First-principles data

Formula	Space group	Case	Theory	Remark	Result	observed
In7P6As	Imm2	-1.5% uniaxial strain along [001], other dimensions held	GFN1-xTB (tight binding)	-	strain energy 1.659 meV/atom; σ<sub>uniaxial</sub> (tensile > 0) -1.333 GPa	-
PdNiGe	P4/nmm	-	PBEsol	doubtful	electronic DOS in a window of about ±0.2 eV centered on the Fermi energy 0.169 states/eV per atom	-
BAlNSb	Pmm2	pressurized to 6 GPa	PBEsol	-	d<sub>max</sub> from N to its first coordination shell 1.565 Å; change in cell volume -6.043 %	-
orthorhombic tridymite (silica)	C222<sub>1</sub>	+1% (001) biaxial strain	HSE06@PBE	-	calculated smallest valence-to-conduction band gap at the same k-point 7.254 eV	unstrained SiO2 (P42/mnm): optical gap = 8.75 eV (single crystal, 290 K, optical absorption threshold)
CaMgSn<sub>2</sub>	P4/mmm	-	PET-OMat-S (machine-learned potential)	-	formation energy -0.41 eV atom⁻¹	-
Sn<sub>2</sub>SeTe	R-3m	ε_[1-100] = +4.5%, uniaxial	LDA	-	volume per atom 28.4 Å³ per atom	-
GeSnSTe	P4/mmm	pressurized to 1 GPa	r2SCAN+SOC	-	volume per atom 25.4 Å³ per atom	-
Sc<sub>4</sub>InAlN<sub>6</sub>	C2/m	ε_[001] = -2%, uniaxial	r2SCAN	-	ε(0) 42.4	-
K<sub>2</sub>TaNbO<sub>6</sub>	P4mm	-	PBE	-	volume per atom 13.2 Å³ per atom	-
CoNi<sub>3</sub>Si<sub>8</sub>	Pmmm	-	RPBE	-	volume per atom 13.5 Å³ per atom	-
TiTa2NbC4	R3m	-	PET-MAD-S 1.6 (machine-learned potential)	-	bulk modulus B 242 GPa	-
Ba<sub>2</sub>SnPbO<sub>6</sub>	Fm-3m	+1% (001) biaxial strain	PBE	-	volume per atom 15.7 Å³ per atom	-